Simulation summary

According to DFT-PBEsol, In5P4Sb (Cm) (+1% uniaxial strain along [100]) (remark: without LO-TO splitting) has a highest-frequency Γ mode without LO–TO splitting of 322 1/cm.

At the DFT-PBEsol level, Ag2NiO4Pd (No. 10) ((001) in-plane biaxial strain of +1%) (remark: without LO-TO splitting) shows a highest-frequency Γ mode without LO–TO splitting of 624 1/cm.

According to DFT-PBEsol, Cu2HfP2 (No. 164) (P = 8 GPa) (remark: without LO-TO splitting) has a highest-frequency Γ mode without LO–TO splitting of 384 1/cm.

According to WC, Li2RhSb (No. 216) (remark: without LO-TO splitting) has a highest-frequency Γ mode without LO–TO splitting of 396 1/cm.

At the hybrid DFT (HSE06) level, Co5Pt (No. 65) (remark: doubtful: the run may have ended in a false, metastable or unconverged electronic or spin state; without LO-TO splitting) shows a highest-frequency Γ mode without LO–TO splitting of 367 1/cm.

According to HSE12s, Ta5Zr (Cmmm) (remark: without LO-TO splitting) has a highest-frequency Γ mode without LO–TO splitting of 179 1/cm.

According to DFT-PBEsol, Mg6O8Ti (No. 225) (-1.5% [001] uniaxial strain) (remark: without LO-TO splitting) has a highest-frequency Γ mode without LO–TO splitting of 653 1/cm.

At the DFT (r2SCAN) level, CrB-type nickel monoboride (-4.5% uniaxial deformation along [010], cell otherwise fixed) (remark: without LO-TO splitting) shows a highest-frequency Γ mode without LO–TO splitting of 842 1/cm.

At the DFT-PBEsol level, Ag2BGaS4 (No. 82) (remark: without LO-TO splitting) shows a highest-frequency Γ mode without LO–TO splitting of 613 1/cm.

At the DFT (r2SCAN) level, rhombohedral BaBiO3 (R-3) (+2.25% shear strain between [1-100] and [0001]) (remark: doubtful: the cells may differ in a second way, such as a distortion that only some of them made, so their differences needn't come from the stated change; without LO-TO splitting) shows a highest-frequency Γ mode without LO–TO splitting of 515 1/cm. Measurements on unstrained BaBiO3 (monoclinic distorted perovskite, C2/m) find a highest zone-centre phonon of 570 cm⁻¹ (Raman scattering).

At the DFT (r2SCAN) level, CoGeTa (No. 129) (-0.75% [001] uniaxial strain) (remark: without LO-TO splitting) shows a highest-frequency Γ mode without LO–TO splitting of 322 1/cm.

According to EAM (force field), hcp silver (remark: without LO-TO splitting) has a highest-frequency Γ mode without LO–TO splitting of 172 1/cm.

According to DFT-PBEsol, GeSSeSn (No. 59) (P = 1.5 GPa) (remark: without LO-TO splitting) has a highest-frequency Γ mode without LO–TO splitting of 186 1/cm.

According to DFT-PBEsol, AuCu2PdPt (No. 8) (P = 2.5 GPa) (remark: without LO-TO splitting) has a highest-frequency Γ mode without LO–TO splitting of 219 1/cm.

According to DFT (r2SCAN), BaMg3S4 (No. 194) (remark: without LO-TO splitting) has a highest-frequency Γ mode without LO–TO splitting of 368 1/cm.

According to PET-OMat-S (machine-learned potential), KGaTe2 (I-42d) (remark: without LO-TO splitting) has a highest-frequency Γ mode without LO–TO splitting of 203 1/cm.

According to DFT-PBEsol, Mg2HgZn2S5 (R3m) (remark: without LO-TO splitting) has a highest-frequency Γ mode without LO–TO splitting of 397 1/cm.

At the HSE06+D3(BJ) level, AlInS3 (No. 36) (remark: without LO-TO splitting) shows a highest-frequency Γ mode without LO–TO splitting of 500 1/cm.

According to DFT-PBEsol, HfNb2Si6 (No. 21) (remark: without LO-TO splitting) has a highest-frequency Γ mode without LO–TO splitting of 393 1/cm.

According to AM05, CsNbO3 (P4mm) (remark: without LO-TO splitting) has a highest-frequency Γ mode without LO–TO splitting of 852 1/cm.

According to MEAM (force field), NiPd4 (No. 139) (remark: without LO-TO splitting) has a highest-frequency Γ mode without LO–TO splitting of 227 1/cm.

According to DFT-PBEsol, PdPt2Pb2 (R-3m) (remark: without LO-TO splitting) has a highest-frequency Γ mode without LO–TO splitting of 159 1/cm.

At the DFT (r2SCAN) level, Al3PSb2 (Imm2) (+3% biaxial strain in the (001) plane) (remark: without LO-TO splitting) shows a highest-frequency Γ mode without LO–TO splitting of 399 1/cm.

At the HSEsol level, ZrCuIn (P63mc) (remark: without LO-TO splitting) shows a highest-frequency Γ mode without LO–TO splitting of 222 1/cm.